Calculated properties

Task: estimate the rVV10 result for PtNi2Se6 (R-3).
Answer: K_0 60 GPa

When unstrained Se (P3221) is measured, the volume is 27.10 Å³/atom (diffraction).
Q: What does r2SCAN+D3(BJ) give for trigonal elemental selenium (+3% isotropic strain within the (0001) plane)?
A: The V/N is 28.3 Å³/atom.

Q: What does WC give for RuW2Ta3 (P4/mmm)?
A: The electronic DOS in a window of about ±0.2 eV centered on the Fermi energy is 0.558 states/eV per atom.

Q: What does DFT-LDA give for Pb2SrSiCl2 (C2/m)?
A: The maximum phonon frequency at Γ (simulation cell) is 326.1 cm-1.

Q: What does HSEsol give for BTaO4 (F-43m)?
A: The θ_D from elastic constants is 410.1 K.

Q: What does r2SCAN meta-GGA give for ordered Sr0.5Ba0.5O2 (C2/m)?
A: The effective mass of electrons is 0.59 m_e.

Q: What does r2SCAN meta-GGA give for InMn4Nb (F-43m) (remark: without LO-TO splitting)?
A: The highest Γ-point phonon frequency is 390 cm-1.

Task: estimate the r2SCAN meta-GGA result for ordered RbIn0.5Ga0.5H2 (Amm2).
Answer: effective mass of electrons 0.13 m_e

Task: estimate the r2SCAN meta-GGA result for Co6WTa (P4/mmm).
Answer: V/N 11.5 Å³/atom

Task: estimate the DFT (PBEsol) result for Cu6PtCo5 (P-62m).
Answer: magnetic moment 0.67 μ_B/atom

Q: What does DFT (PBEsol) give for NbTi2Mo5 (I4/mmm)?
A: The intrinsic resistivity at 300 K is 9.0 μΩ-cm.

Task: estimate the rSCAN result for Rb2SiH6 (Fm-3m).
Answer: direction-averaged hole mass m_h (harmonic mean) 1.434 m_e

Q: What does HSE06 hybrid DFT give for Rh6ZnAgGa4 (I4/mmm)?
A: The computed electronic band gap is 0.00 eV.

Q: What does r2SCAN-L give for ZnCoSi (P21/m) (in the CoAlSi lattice)?
A: The electronic DOS in a window of about ±0.2 eV centered on the Fermi energy is 0.450 states/eV per atom.

Q: What does optB88-vdW give for La3As2Bi (P-3m1)?
A: The V/N is 32.2 Å³/atom.

Q: What does DFT (PBEsol) give for Al2Ti6As (P-62m)?
A: The minimum optical phonon frequency ω_min at the Γ point (imaginary modes negative) is 133.7 cm-1, the basal-plane resistivity due to electron-phonon scattering at 300 K is 133.1 μΩ-cm, the 300 K lattice-scattering resistivity along c is 16.66 μΩ-cm, the λ_e-ph is 0.252 and the electronic mean free path at T = 300 K is 4.369 nm.

Q: What does Stillinger-Weber (force field) give for ordered Cd0.2Hg0.2Zn0.6Te (Imm2)?
A: The K_0 is 48 GPa.

Task: estimate the optB86b-vdW result for Sn2HgPb2S5 (R-3m) (remark: doubtful: the gap is so narrow that the bands may be inverted).
Answer: direction-averaged hole mass m_h (harmonic mean) 0.453 m_e

Task: estimate the r2SCANh result for IrLa6O12 (R-3) (+2.4% [0001] uniaxial strain).
Answer: V/N 16.1 Å³/atom

Task: estimate the DFT (PBEsol) result for CuV7 (Im-3m).
Answer: Poisson's ratio (Hill) 0.370, polycrystalline longitudinal elastic wave velocity v_l 6.274 km s⁻¹, polycrystalline transverse sound velocity 2.848 km s⁻¹ and θ_D from elastic constants 409.8 K

Task: estimate the mBEEF result for SnAu2Ba2 (Immm) (-3% isotropic strain within the (100) plane).
Answer: electronic DOS in a window of about ±0.2 eV centered on the Fermi energy 0.307 states/eV per atom

Q: What does HSE06 hybrid DFT give for BiSn2Sr (P4/mmm)?
A: The V/N is 29.8 Å³/atom.

Task: estimate the B1WC result for WYN3 (Pm) (-1.2% isotropic strain within the (001) plane).
Answer: computed lowest direct bandgap 1.803 eV

Q: What does PET-OMat-S (machine-learned potential) give for Mg2Si3 (Pnnm)?
A: The minimum optical phonon frequency ω_min at the Γ point (imaginary modes negative) is -122.5 cm-1.

Q: What does r2SCAN meta-GGA give for ZnPdLaCa (Amm2)?
A: The density ρ is 5.658 g/cm^3, the mean distance to the closest neighbouring atom is 2.900 Å, the unit-cell edge length a is 4.292 Å, the lattice parameter b is 4.111 Å, the unit cell dimension c is 11.67 Å and the average nearest-neighbor distance at the 9-coordinate Zn site is 3.062 Å.

Q: What does PET-MAD-S 1.6 (machine-learned potential) give for ordered Sn0.5Ge2.5N4 (F-43m) (-1.6% isotropic strain within the (001) plane)?
A: The E_strained − E_unstrained is 5.865 meV atom⁻¹ and the mean biaxial stress (tension positive) is -5.722 GPa.

Task: estimate the PET-OMat-S (machine-learned potential) result for arsenopyrite-type FeAsTe (-2% [010] uniaxial strain).
Answer: V/N 18.0 Å³/atom

Task: estimate the DFT-LDA result for PdTiSi (F-43m).
Answer: V/N 16.0 Å³/atom

Task: estimate the HSE06 hybrid DFT result for NiCuAl2 (P3m1).
Answer: minimum optical phonon frequency ω_min at the Γ point (imaginary modes negative) 92.48 cm-1

Task: estimate the HSE06 hybrid DFT result for RhYS (F-43m).
Answer: computed electronic band gap 0.30 eV

Task: estimate the HSE06 hybrid DFT result for LiSrSb (P-6m2).
Answer: minimum optical phonon frequency ω_min at the Γ point (imaginary modes negative) 89.06 cm-1

Q: What does DFT (PBEsol) give for ordered Ga0.5Al1.5NP (P3m1) (remark: without LO-TO splitting)?
A: The highest Γ-point phonon frequency is 687 cm-1.